Simulation summary

Measurements on Al2O3 (phase not stated) find an electron affinity of 1.92 eV.
Q: What does PBEsol give for the (11$\bar{2}$0) face of Al$_{2}$O$_{3}$ (alumina) in #148 (9.6 Å thick film)?
A: The electron affinity is 3.63 eV.

Q: What does PBEsol give for the (111) face of L12 lanthanum tristannide (8.2 Å thick film)?
A: The surface energy is 0.63 J/m2.

Task: estimate the PBEsol result for the S$_{I}$ defect in NaScN$_{2}$I$_{2}$ in #127 (dopant: S, 25%).
Answer: density of states within about 0.4 eV of the Fermi level 0.389 states/eV per atom

Q: What does PBE+D3(BJ) give for BiSbS$_{2}$Te in #10 (remark: doubtful)?
A: The hole mass (harmonic mean over directions) is 0.424 m_e.

Task: estimate the PBEsol result for the Li$_{i}^{0}$ defect in MgSnN$_{2}$ (magnesium tin nitride) in #187 (32-atom supercell, referenced to the pure elements).
Answer: formation energy -0.24 eV

Q: What does PBEsol give for the (110) face of ordered Ge$_{0.5}$Si$_{0.5}$O$_{2}$ in #109 (6.5 Å thick film)?
A: The computed band gap is 2.92 eV.

Q: What does PBEsol give for Zn substituting for Ga in a sheet of GaSe (1 in 18)?
A: The substitution energy is 0.96 eV.

Q: What does LDA give for Sb substituting for Te (site 1 of 4) in MoTe4Br in P-1 (1 in 16) (remark: doubtful: it includes the strain energy of another functional's geometry)?
A: The substitution energy is 0.77 eV.

Experimentally, YC2 (I4/mmm) has a formation enthalpy of -91 kJ/mol (Knudsen effusion mass spectrometry at 2270-2550 K).
Task: estimate the PET-OMat-S (machine-learned potential) result for tetragonal yttrium dicarbide in #139.
Answer: formation energy -0.29 eV/atom

Task: estimate the r2SCAN+rVV10 result for a sheet of C in Fmmm (2 layers).
Answer: cleavage energy 0.39 J/m2

Task: estimate the PBEsol result for the (100) face of InAgTe$_{2}$ in #113 (11.0 Å thick film) (remark: doubtful: it includes the strain energy of another functional's geometry).
Answer: surface energy 0.32 J/m2

Task: estimate the r2SCAN+D4 result for a sheet of MgIn2Se4 in R-3m (2 layers).
Answer: computed band gap 1.04 eV

Task: estimate the vdW-DF-cx result for the (100) face of ordered Ti$_{0.5}$Zr$_{0.5}$O$_{2}$ in #113 (4.8 Å thick film).
Answer: ionization potential 7.53 eV

Q: What does PBE give for the (11$\bar{2}$0) face of WC-type zirconium monotelluride (3.8 Å thick film)?
A: The work function is 4.19 eV.

In experiments on Hf (P63/mmc), the work function is 3.53 eV (thermal work function, thermionic).
Q: What does LDA give for the (0001) face of Hf (hafnium) in #191 (10.1 Å thick film)?
A: The work function is 3.47 eV.

Task: estimate the PBEsol result for the (001) surface of rock-salt CsCl in Fm-3m (13.8 Å film).
Answer: electron affinity 1.09 eV

Task: estimate the HSE06 result for the (11-20) surface of B2NP in R3m (8.7 Å film).
Answer: electron affinity 4.15 eV

Task: estimate the HSE06 result for the (11$\bar{2}$0) face of Al$_{2}$CS in #160 (6.9 Å thick film).
Answer: computed band gap 1.91 eV

As measured, AlN (P63mc) has an ionisation energy of 9.5 eV (air-exposed epitaxial film, unchanged after sputter and anneal, synchrotron ARUPS).
Task: estimate the PBE result for the (10-10) surface of wurtzite AlN in P63mc (13.6 Å film).
Answer: ionization potential 5.64 eV

Task: estimate the PBEsol result for the (100) face of In$_{2}$GaSb$_{3}$ in #119 (9.0 Å thick film).
Answer: electron affinity 4.05 eV

Task: estimate the PBE result for the (10$\bar{1}$1) face of hexagonal close-packed cadmium (7.1 Å thick film).
Answer: mean distance to the nearest neighbour 2.990 Å and shortest distance between two atoms 2.986 Å

Q: What does PBE give for the (001) face of NiB (nickel monoboride) in #63 (6.0 Å thick film)?
A: The work function is 5.14 eV.

Q: What does PBE give for the (100) face of ordered Zr$_{0.5}$Ti$_{0.5}$Si in #31 (9.2 Å thick film)?
A: The density of states within about 0.2 eV of the Fermi level is 0.517 states/eV per atom.

Task: estimate the PET-OMAD-S (machine-learned potential) result for the (11-20) surface of Si2CGe in P3m1 (8.7 Å film).
Answer: surface energy 0.50 J/m2